DFT results

In2CS (P3m1), Ti substituting for In (4-fold site), under +1% of biaxial strain in the (0001) plane (on the ordered crystal's own axes), 1 in 18 by WC (remark: doubtful) → total magnetic moment per cell 0.926 μB
Ge<sub>2</sub>SbAuTe<sub>5</sub> (P3m1), aluminum incorporated on the germanium sublattice (site 1 of 2), 1 out of 8 by r²SCAN → density of electronic states g(E) within roughly 0.4 eV on either side of the Fermi level 0.476 states/eV per atom
stishovite (silica) (P4<sub>2</sub>/mnm), neutral silicon vacancy, 24-site supercell by WC (remark: doubtful: the moment doesn't fit the electron count, so bands are partly filled on this k-mesh) → total magnetic moment per cell 3.097 μB, maximum spin magnetic moment on a single atom 0.513 μB
Ni<sub>6</sub>PGa<sub>2</sub> (P-62m) by PBE → heat of formation -0.4 eV/atom
(11-20) CuCo surface (P-6m2), t<sub>film</sub> = 7.4 Å by PW91 → density of electronic states g(E) within roughly 0.2 eV on either side of the Fermi level 1.054 states/eV per atom, maximum spin magnetic moment on a single atom 1.779 μB
HfTe2 (P63mc) by LDA → density of electronic states g(E) within roughly 0.2 eV on either side of the Fermi level 0.318 states/eV per atom
Hf3Ru3As2P (P3) by PBE → density of electronic states g(E) within roughly 0.4 eV on either side of the Fermi level 0.485 states/eV per atom
SrCa3Mg8 (P3m1) by PBEsol → volume 28 Å3/atom
(001) Zr<sub>2</sub>HfN<sub>3</sub> surface (I4/mmm), t<sub>film</sub> = 20.6 Å by PBE → density of electronic states g(E) within roughly 0.2 eV on either side of the Fermi level 0.352 states/eV per atom
Ge (germanium), (111) surface plane, d<sub>slab</sub> = 6.7 Å, hydrogen termination by PBE → ionisation energy 4.7 eV
WMoSi4 (Imma), (110) surface, 3.9 Å film by r2SCAN+SOC (remark: doubtful) → density of electronic states g(E) within roughly 0.2 eV on either side of the Fermi level 0.327 states/eV per atom
monoclinic GaTe (C2/m) by r2SCAN+D3(BJ) → volume 30 Å3/atom; vs measured: volume 29.94 Å³/atom (diffraction)